Computed values

1. Ta2Si (Fm-3m), neutral Ta vacancy, 24-atom cell: GGA-PBE mean radial shift ⟨Δr⟩ of the defect's first neighbours (negative if inward) -0.042 Å, maximum host-atom displacement 0.042 Å
2. NiPdGeSi (Pmc2₁, #26): GGA-PBEsol unit-cell edge length a 3.394 Å, lattice parameter b 5.928 Å, c lattice constant 5.486 Å
3. WSSe (P-3m1): MS2 (remark: doubtful: it includes the strain energy of another functional's geometry) E_f -0.69 eV atom⁻¹
4. Ti₂Ba₃O₇ (Fmm2, #42), H_O defect (site 3 of 3), site fraction 1/14: r2SCAN0 (remark: doubtful) theoretical widest gap in the density of states around E_F 3.409 eV, M_tot per cell 0.000 μB, largest atomic spin magnetic moment 0.000 μB
5. TlScS2 (P63/mmc), Hg substituting for Sc, under +1% of biaxial strain in the (0001) plane, 1 in 8: GGA-PBE (remark: doubtful: it includes the strain energy of another functional's geometry) substitutional energy 5.99 eV
6. GaInO₃ (R32, #155): SevenNet-0 (machine-learned potential) E_f -1.68 eV atom⁻¹
7. TiZrSeO₅, 2D form: DFT-LDA theoretical energy gap 0.63 eV
8. TaAsO₅ (P4/nmm, #129): GGA-PBE ε(0) 17.6
9. boron monophosphide (BP) (R-3m, #166): r2SCAN+D3(BJ)-ATM cell volume per atom 11.6 Å^3/atom [measured: BP (F-43m): volume 11.77 Å³/atom (diffraction)]
10. AlCuCo(1 1 0) surface (F-43m, #216), 9.7 Å thick layer: DFT-LDA density of states N(E) averaged over approximately E_F ± 0.2 eV 0.821 states/eV per atom, largest atomic spin magnetic moment 0.548 μB
11. In₂Sc₂YN₅ (C2/m, #12), neutral V_N defect (next to 3 In, 1 Sc and 2 Y), 30-atom simulation cell, with respect to the elemental phases: r²SCAN (remark: doubtful) defect formation energy 3.09 eV
12. NaKI₂(11-20) surface (R-3m, #166), 4.7 Å thick layer: GGA-PBEsol VBM depth below vacuum 5.66 eV
13. SnGeSiN₄ (Cm, #8), neutral V_Ge defect (6-fold site), 28-atom simulation cell: GGA-PBE M_tot per cell 3.961 μB, largest atomic spin magnetic moment 0.410 μB
14. MnFeNi2 (Pmmm), (110) surface, 8.3 Å film: GGA-PBE net magnetic moment μ 1.98 μB per atom
15. SnPb₃S₄ (P4/mmm, #123), neutral S_Sn defect, 32-atom simulation cell: GGA-PBE mean radial shift ⟨Δr⟩ of the defect's first neighbours (negative if inward) 0.284 Å, maximum host-atom displacement 0.338 Å
16. Al₂LuLaO₆ (I-42m, #121): SevenNet-l3i5 (machine-learned potential) (remark: doubtful: the cell and its end members may not have kept one structure) formation energy referenced to the I4/mcm phases of LaAlO₃ and LuAlO₃ 12.41 meV atom⁻¹
17. AuK₂RbO (P4/mmm, #123): LAK (remark: doubtful) reciprocal of the direction-averaged inverse hole effective mass 1.701 m₀
18. caesium dichloroiodide (CsICl₂) (R-3m, #166), (10-10) slab, 3.6 Å thick layer: HSE06@PBE electron affinity χ 3.34 eV
19. BiSb₃SeSTe₄ (Cm, #8): PBE+D3(BJ) average distance from Se to its 6 nearest neighbors 2.996 Å, average distance from S to its 6 nearest neighbors 2.943 Å
20. Zn₂BeMg₂S₅ (R3m, #160), Sb_S defect (next to 1 Be and 3 Zn), site fraction 1/20: DFT-LDA (remark: doubtful: it includes the strain energy of another functional's geometry) substitutional energy 3.97 eV
21. GaInAg₂Se₄(1 0 0) surface (I-4, #82), 6.0 Å thick layer: HSE06@PBE electron affinity χ 4.64 eV
22. chromium(III) tantalate (CrTaO₄) (Cmmm, #65), (0 1 0) slab, 9.8 Å thick layer: GGA-PBEsol γ_surf 0.69 J m-2
23. GeSi₅(0 1 0) surface (Imm2, #44), film thickness: 11.6 Å, termination: H: PBE0@PBE theoretical lowest direct bandgap 2.187 eV
24. InAlN2 (I-42d), (110) surface, 6.6 Å film: DFT-LDA mean NN distance 1.886 Å, separation of the film's two opposite outermost atomic planes 5.248 Å, shortest nearest-neighbor distance 1.787 Å
25. Ga₃Ti₂Hf₃ (P6₃/mcm, #193), neutral Ti_Ga defect, 32-atom simulation cell, with respect to the elemental phases: AM05 (remark: doubtful: it includes the strain energy of another functional's geometry) defect formation energy 1.77 eV
26. ZnMgO₂(11-20) surface (R-3m, #166), 6.0 Å thick layer: r2SCAN+D3(BJ)-ATM VBM depth below vacuum 5.03 eV
27. 2H-aluminium phosphide(10-10) surface, 6.7 Å thick layer: GGA-PBE VBM depth below vacuum 5.76 eV
28. NbAu₃Se₂S₂ (Cmm2, #35): PET-OMAD-S (machine-learned potential) cell volume per atom 26.3 Å^3/atom
29. IrCoGeSi (P21): SevenNet-l3i5 (machine-learned potential) bulk modulus K 164 GPa
30. Co (Fm-3m), (001) surface, 8.7 Å film: GGA-PBE WF 4.68 eV [measured: Co (fcc, Fm-3m): work function 5 eV]
31. magnesium metagermanate (MgGeO₃) (C2/m, #12), (1 0 0) slab, 21.3 Å thick layer: WC theoretical energy gap 1.93 eV [measured: bulk MgGeO3 (Pbca): optical gap 5.68 eV (polycrystal, 295 K, diffuse reflectance)]
32. InLiCs₂Cl₆ (Fm-3m, #225), neutral V_Cs defect, 30-atom simulation cell: PBE+D3(BJ) theoretical widest gap in the density of states around E_F 2.826 eV, theoretical highest occupied to lowest unoccupied eigenvalue gap 0.000 eV